Formula	Space group	Case	Method	Cell volume per atom [Å³ per atom]	experiment
Al4NPAs2	No. 111	-2% biaxial strain in the (001) plane	DFT-HSE06	18.0	-
Ti2Rh4SiGe	Cmmm	-	DFT-PBEsol	13.6	-
Rb2Ra2O3	C2/m	-	PET-MAD-S 1.6 (machine-learned potential)	27.4	-
zinc blende ZnTe	-	+1.5% uniaxial strain along [111]	bond-order (force field)	27.6	unstrained ZnTe (F-43m): volume 28.22 Å³/atom (diffraction)
indium oxide chloride	No. 59	-	HSE06+D3(BJ)	19.0	-
CS2	Cmce	-	rVV10	24.8	-
AgYTe2	R3m	-	r2SCAN+SOC	36.7	-
TiAuIn2	No. 123	-	DFT-PBEsol	18.7	-
BaNi2P2	No. 139	-	vdW-DF	19.4	-
PdPtH6	No. 148	-	r2SCAN+SOC	8.5	-
Ga2Al4AsSb5	No. 156	-	PET-OMat-S (machine-learned potential)	29.0	-
YZr3	No. 187	-	DFT-HSE06	25.4	-